Computed values

We ran r2SCAN on NaBeAs in P63/mmc and found that its E_f is -0.53 eV atom⁻¹.

When WF3 in Pm-3m is calculated with HSE06+D3, the E_f is -2.01 eV atom⁻¹.

We ran r2SCAN+rVV10 on cubic Li3Bi in Fm-3m and found that its E_f is -0.62 eV atom⁻¹. As measured, it has a formation enthalpy of -0.6 eV/atom (298 K, thermochemical tables).

When WRuB4 in Pmmn is calculated with PBE, the E_f is -0.34 eV atom⁻¹.

When BaV2P2 in I4/mmm is calculated with PBEsol, the E_f is -0.90 eV atom⁻¹.

We ran r2SCAN+D3 on MgF2·4H2O in C2/m and found that its E_f is -1.58 eV atom⁻¹.

We ran r2SCAN+rVV10 on BiBeCl5 in C2/c and found that its E_f is -1.39 eV atom⁻¹.

We ran PBE on Na2ZrTe3 in C2/m and found that its E_f is -0.93 eV atom⁻¹.

We ran r2SCAN on Mn2SiO5 in C2/c and found that its E_f is -2.38 eV atom⁻¹.

We ran r2SCAN on ScTi3Se8 in P-3m1 and found that its E_f is -1.34 eV atom⁻¹.

When Fe3As in Fm-3m is calculated with r2SCAN, the E_f is 0.07 eV atom⁻¹.

We ran r2SCAN on GdZnIn in P63mc and found that its E_f is -0.56 eV atom⁻¹.

When ordered Sn0.5Ge2.5As2 in C2/m is calculated with r2SCAN, the E_f is 0.01 eV atom⁻¹.

When NaMnSe2 in I-42d is calculated with PBE, the E_f is -0.63 eV atom⁻¹.

When Cu2MnGeS4 in Pmn21 is calculated with r2SCAN, the E_f is -0.59 eV atom⁻¹.

When K3NaCaAs2 in P-4m2 is calculated with r2SCAN, the E_f is -0.51 eV atom⁻¹.

We ran r2SCAN on Cr3ReB2 in Fmm2 and found that its E_f is -0.26 eV atom⁻¹.

We ran HSE06 on La2ScCl9 in P63 and found that its E_f is -2.46 eV atom⁻¹.

We ran r2SCAN on Ba2(O2)F2 in I41md and found that its E_f is -2.99 eV atom⁻¹.

We ran r2SCAN on Sr6CoInSi in Immm and found that its E_f is -0.17 eV atom⁻¹.

We ran r2SCAN+U on LiVO3 in C2/m (no spin) and found that its E_f is -2.39 eV atom⁻¹.

When YHf3N4 in Cmmm is calculated with r2SCAN, the E_f is -1.91 eV atom⁻¹.

We ran r2SCAN+rVV10 on LaLuSeS2 in Cmc21 and found that its E_f is -2.41 eV atom⁻¹.

When NiBe7C2 in I4/mmm is calculated with r2SCAN, the E_f is -0.23 eV atom⁻¹.

When La2LuSi2 in P4/mbm is calculated with r2SCAN, the E_f is -0.75 eV atom⁻¹.

We ran r2SCAN on NaAgO2 in C2/c and found that its E_f is -0.75 eV atom⁻¹.

We ran r2SCAN on ThRhAl in P-62m and found that its E_f is -0.95 eV atom⁻¹.

We ran r2SCAN on KPdF6 in R-3 and found that its E_f is -1.78 eV atom⁻¹.

We ran r2SCAN on U3Mn2FeGe3 in Imm2 and found that its E_f is -0.28 eV atom⁻¹.

When Mg2Al4Si5O18 in Cccm is calculated with r2SCAN, the E_f is -3.14 eV atom⁻¹. As measured, Mg2Al4Si5O18 (Cccm) has a formation enthalpy of -9158.7 kJ/mol (cordierite, 298.15 K).

We ran PBE on BaHgTe in F-43m and found that its E_f is -1.02 eV atom⁻¹.

When CoMnFeO4 in C2/c is calculated with r2SCAN+U, the E_f is -1.71 eV atom⁻¹.